[MACE-MPA-0 (machine-learned potential)] K4CdP2 (R-3m), +1% uniaxial strain along [0001]: volume = 36.1 Å³ per atom
[r²SCAN+rVV10] Pb4 S1 Te3 (Cmmm): density of states within about 0.4 eV of the Fermi level = 0.244 states/eV per atom
[CHGNet 0.3.0 (machine-learned potential)] Nb2O5 (niobia) (Pmmn), -1% strain applied along the [001] axis (remark: without LO-TO splitting): highest zone-center phonon frequency = 867 cm⁻¹ [experimental value: unstrained Nb2O5 (H, P2/m): highest zone-centre phonon = 995 cm⁻¹ (298 K)]
[r2SCAN] PdAu3Ag (P3m1): volume = 19.2 Å³ per atom
[r²SCAN+D3(BJ)] Re1 S2 Ta1 Te2 (P-6m2): formation energy = -0.56 eV per atom
[revPBE+D3(BJ)] Ga1 In3 S1 Se3, isolated sheet: electron affinity = 4.08 eV
[SCAN] Ti2Sn intermetallic (P63/mmc), under an applied pressure of 2.5 GPa (remark: doubtful): density of states within about 0.2 eV of the Fermi level = 0.422 states/eV per atom
[PET-OMat-S (machine-learned potential)] Al1 C1 Si1 Ta1 (R3m): lowest optical phonon at the zone centre (negative if imaginary) = 154.2 cm⁻¹
[LDA] Al2 As1 Bi1 (P3m1): formation energy = -0.13 eV per atom
[MACE-MPA-0 (machine-learned potential)] Ba2ZnBi2 intermetallic (Ibam), (010) plane strained biaxially by -1.5%: energy relative to the unstrained cell = 3.562 meV/atom, mean in-plane stress, positive in tension = -1.022 GPa
[GW (G₀W₀@PBEsol)] YNbO4 (yttrium niobate) (P-4m2), with the lattice vectors of ScNbO4: calculated band gap = 2.82 eV [experimental value: unstrained YNbO4 (C2/c): band gap = 4.4 eV (transmittance)]
[LDA] alpha-manganese monosulfide, under an applied pressure of 3 GPa (remark: not the ground state): volume = 14.0 Å³ per atom [experimental value: MnS (Fm-3m) at ambient pressure: volume = 17.82 Å³/atom (diffraction)]
[MACE-MPA-0 (machine-learned potential)] Al1 Ga1 P1 Sb1 (R3m): bulk modulus = 65 GPa
[PW91] W3GaC (Pm-3m): density of states within about 0.2 eV of the Fermi level = 0.536 states/eV per atom
[PET-OMat-S (machine-learned potential)] TaGe2Sb (R3m) (remark: doubtful: it relaxed to a cell whose proportions differ from the given one's by over 8%): shear modulus (Hill average) = 22.11 GPa, Young's modulus (Hill average) = 59.37 GPa, elastic constant C11 = 91.28 GPa, elastic constant C12 = 50.60 GPa, elastic constant C13 = 49.02 GPa, elastic constant C33 = 86.46 GPa
[PBE] ScGa2N3 (scandium gallium nitride) (P3m1) (remark: doubtful: it includes the strain energy of another functional's geometry): formation energy = -0.78 eV per atom